Computed values

PBE+D3 predicts that KEuSiS$_{4}$ [P2$_{1}$] has an average volume per atom of 24.4 A^3/atom. In the lab, KEuSiS4 (P21) shows a volume of 24.64 Å³/atom (170 K, diffraction).
r²SCAN+rVV10 gives filled skutterudite LaFe$_{4}$Sb$_{12}$ a formation energy from the elements of -0.16 eV per atom.
rVV10 gives akimotoite (MgSiO$_{3}$) a bulk modulus B$_{0}$ of 190 GPa. In experiments on MgSiO3 (R-3), the bulk modulus is 212 GPa (ilmenite, 300 K).
HSE06+D3 gives chiolite Na$_{5}$Al$_{3}$F$_{14}$ an a-axis length of 6.937 Å and a lattice constant c of 10.304 Å. When it is measured, a = 7.014, c = 10.402 Å (chiolite, single crystal, 298 K, X-ray diffraction).
r2SCAN predicts that chalcopyrite AgGaS$_{2}$ has a computed E$_{g}$ (direct) of 1.55 eV. In the lab, it shows a band gap of 2.69 eV (chalcopyrite, 300 K, direct).
MS2 gives rock-salt LiH an average volume per atom of 7.8 A^3/atom. Experiment gives it a volume of 8.45 Å³/atom (diffraction).
SCAN gives CsCl-type RuGa an average volume per atom of 13.3 A^3/atom. When it is measured, the volume is 13.64 Å³/atom (diffraction).
vdW-DF3-opt2 predicts that RbBa2P5O15 [Pc] has a computed bandgap energy of 5.16 eV.
G₀W₀@r²SCAN gives monoclinic HfO$_{2}$ [P2$_{1}$/c] (at the r²SCAN equilibrium geometry) a computed bandgap energy of 6.19 eV. In experiments on it, the band gap is 5.8 eV (monoclinic).
r2SCAN gives cubic Laves phase GdRh$_{2}$ an average volume per atom of 17.7 A^3/atom.
r2SCAN gives SbSeI [Pnma] (remark: the highest of several in any direction) a wavenumber of the LO mode at the zone centre of 225 cm^-1.
AM05 gives rutile (TiO$_{2}$) a single-crystal elastic constant C33 of 496 GPa, a single-crystal elastic constant C44 of 120 GPa and a single-crystal elastic constant C66 of 225 GPa. In the lab, TiO2 (P42/mnm) shows a C33 of 480 GPa, a C44 of 125 GPa (rutile, single crystal, 293 K) and a C66 of 194.77 GPa (rutile, single crystal, 298 K).
vdW-DF2 gives zinc-blende AlAs [F-43m] an isotropic shear modulus of 39.8 GPa, an orientation-averaged Young's modulus of 97.0 GPa, an aggregate Poisson's ratio of 0.218, a single-crystal elastic constant C11 of 94.7 GPa, a single-crystal elastic constant C12 of 38.5 GPa and a single-crystal elastic constant C13 of 38.5 GPa. In the lab, it shows a shear modulus of 42.4 GPa, a Young's modulus of 116 GPa, a Poisson's ratio of 0.27, a C11 of 119.3 GPa (zinc blende, 300 K) and a C12 of 57.5 GPa (zincblende).
r²SCAN0 predicts that T′-Nd$_{2}$CuO$_{4}$ has an a-axis length of 3.938 Å and a lattice constant c of 12.184 Å. Experiment gives Nd2CuO4 (I4/mmm) a = 3.944, c = 12.169 Å (tetragonal T' structure, single crystal, neutron diffraction).
r²SCAN+D3 gives LaAu [Pnma] a formation energy from the elements of -0.87 eV per atom.
optB86b-vdW gives Sc$_{5}$Ga$_{3}$ [P6$_{3}$/mcm] a magnetization M of 0.00 μB/atom.
G₀W₀@PBE predicts that empressite (AgTe) (structure from r2SCAN with the rVV10 vdW correction) has a computed bandgap energy of 0.64 eV. Experiment gives it a band gap of 0.73 eV (orthorhombic).
HSE06 gives Cs$_{2}$AgBiBr$_{6}$ [Fm-3m] a single-crystal elastic constant C33 of 33.5 GPa, a single-crystal elastic constant C44 of 7.0 GPa and a single-crystal elastic constant C66 of 7.0 GPa. In experiments on Cs2AgBiBr6 (Fm-3m), the C44 is 8.56 GPa (single crystal, inelastic X-ray scattering).
LDA gives Cs3Bi2Br9 [P-3m1] an a-axis length of 7.688 Å and a lattice constant c of 9.591 Å. Experimentally, it has a = 7.972, c = 9.867 Å (diffraction).
rev-vdW-DF2 predicts that cubic Sc$_{2}$O$_{3}$ has a formation energy from the elements of -3.76 eV per atom. Measurements on Sc2O3 (Ia-3) find a formation enthalpy of -1906 kJ/mol (C-type).
BLYP predicts that Heusler Co$_{2}$MnSi has a formation energy from the elements of -0.27 eV per atom. In the lab, it shows a formation enthalpy of -169.6 kJ/mol, or -0.4394 eV/atom (powder, 298 K, high-temperature direct synthesis calorimetry).
HSE06+D3 gives La$_{2}$O$_{2}$(SO$_{4}$) [C2/c] an average volume per atom of 13.4 A^3/atom.
LAK gives antifluorite Na2Se [Fm-3m] an average volume per atom of 25.6 A^3/atom. As measured, it has a volume of 26.31 Å³/atom (diffraction).
r²SCAN+D3 predicts that Ru2CeSi2 [I4/mmm] has an a-axis length of 4.183 Å and a lattice constant c of 9.642 Å. In the lab, it shows a = 4.19, c = 9.78 Å.